{"compound": "Nb2CN", "space_group": "P6_3/mmc", "method": "MACE-MPA-0 (machine-learned potential)", "volume [Å³/atom]": 11.2}
{"compound": "Zn2Zr7HfMg2", "space_group": "I4mm", "method": "PET-OMat-S (machine-learned potential)", "volume [Å³/atom]": 21.8}
{"compound": "Co4SnGe7", "space_group": "P-43m", "method": "SevenNet-0 (machine-learned potential)", "volume [Å³/atom]": 15.8}
{"compound": "Sr3Ba3As2PBr3", "space_group": "Cm", "method": "DFT-PBEsol", "volume [Å³/atom]": 34.1}
{"compound": "PbBr2", "space_group": "Fm-3m", "measured": "PbBr2 (Pnma): volume = 30.34 Å³/atom (diffraction)", "method": "DFT-HSE06", "volume [Å³/atom]": 33.4}
{"compound": "AlGaInN3", "space_group": "P6_3mc", "method": "DFT-r2SCAN", "volume [Å³/atom]": 12.4}
{"compound": "In2SbBi", "space_group": "I-42d", "method": "PET-MAD-S 1.6 (machine-learned potential)", "volume [Å³/atom]": 36.6}
{"compound": "Al3Ga2O8", "space_group": "C2/m", "system": "-2% (010) biaxial strain", "method": "DFT-HSE06", "volume [Å³/atom]": 9.5}
{"compound": "B4P2AsSb", "space_group": "Amm2", "system": "under an applied pressure of 5 GPa", "method": "PET-OMAD-S+D3(BJ) (machine-learned potential)", "volume [Å³/atom]": 12.7}
{"compound": "Pt2GeO6", "space_group": "C2/m", "method": "LDA+U", "volume [Å³/atom]": 10.9}
{"compound": "Ta2SiC", "space_group": "P6_3/mmc", "method": "DFT (LDA)", "volume [Å³/atom]": 13.3}
{"compound": "InAlPBi", "space_group": "P-4m2", "method": "PET-OMAD-S (machine-learned potential)", "volume [Å³/atom]": 28.2}
{"compound": "Zn3SSe2", "space_group": "P3m1", "method": "DFT (LDA)", "volume [Å³/atom]": 20.7}
{"compound": "Al2In2N3As", "space_group": "Pm", "method": "r2SCAN+SOC", "volume [Å³/atom]": 15.3}
{"compound": "Cu2RbCs3As2", "space_group": "Pm", "method": "PET-OMAD-S (machine-learned potential)", "volume [Å³/atom]": 32.6}
{"compound": "Zn2Ge2Bi3As", "space_group": "C2", "method": "DFT-r2SCAN", "volume [Å³/atom]": 29.1}
{"compound": "In4BSb5", "space_group": "Imm2", "system": "-0.5% biaxial strain in the (001) plane", "method": "r2SCAN+D4+SOC", "volume [Å³/atom]": 30.7}
{"compound": "In2Cu4TiHf", "space_group": "P4/mmm", "method": "OFR2", "volume [Å³/atom]": 15.2}
{"compound": "Sn2AuSrSi", "space_group": "I4mm", "method": "HSE12s", "volume [Å³/atom]": 24.6}
{"compound": "Sn2Ge2SSe2Te", "space_group": "Pmm2", "method": "PET-MAD-S 1.6 (machine-learned potential)", "volume [Å³/atom]": 26.4}
{"compound": "AsP5", "space_group": "Cm", "method": "vdW-DF3-opt2", "volume [Å³/atom]": 20.0}
{"compound": "AlAu2AsS4", "space_group": "P1", "method": "DFT-r2SCAN", "remark": "doubtful: it relaxed to a cell whose proportions differ from the given one's by over 8%", "volume [Å³/atom]": 25.0}
{"compound": "Ni5Fe", "space_group": "P4/mmm", "method": "optB88-vdW", "volume [Å³/atom]": 10.9}
{"compound": "Na2S", "space_group": "P4_2/mnm", "measured": "Na2S (Fm-3m): volume = 23.39 Å³/atom (diffraction)", "method": "DFT (LDA)", "volume [Å³/atom]": 25.8}
{"compound": "TaTiN2", "space_group": "P-62m", "method": "rMS-RPBEl", "volume [Å³/atom]": 10.3}
{"compound": "phi-In2Ag", "space_group": "I4/mcm", "system": "-3% (001) biaxial strain", "measured": "unstrained In2Ag (I4/mcm): volume = 22.17 Å³/atom (diffraction)", "method": "DFT-HSE06", "volume [Å³/atom]": 22.2}
{"compound": "ScPdAg", "space_group": "Fmm2", "method": "DFT-HSE06", "volume [Å³/atom]": 17.9}
{"compound": "Ca10CuAg", "space_group": "I4/mmm", "system": "+2.4% biaxial strain in the (110) plane", "method": "DFT (LDA)", "volume [Å³/atom]": 34.5}
{"compound": "rock salt NaCl", "space_group": "Fm-3m", "measured": "volume = 22.42 Å³/atom (295 K, diffraction)", "method": "AM05", "volume [Å³/atom]": 23.1}
{"compound": "α-ThSi2-type LaSi2", "method": "PBEsol+U", "volume [Å³/atom]": 21.0}
{"compound": "La3Cs3Te2S4", "space_group": "P1", "method": "MACE-MPA-0 (machine-learned potential)", "volume [Å³/atom]": 37.4}
{"compound": "HgIn2Te3Se", "space_group": "Cm", "method": "mBEEF", "volume [Å³/atom]": 35.3}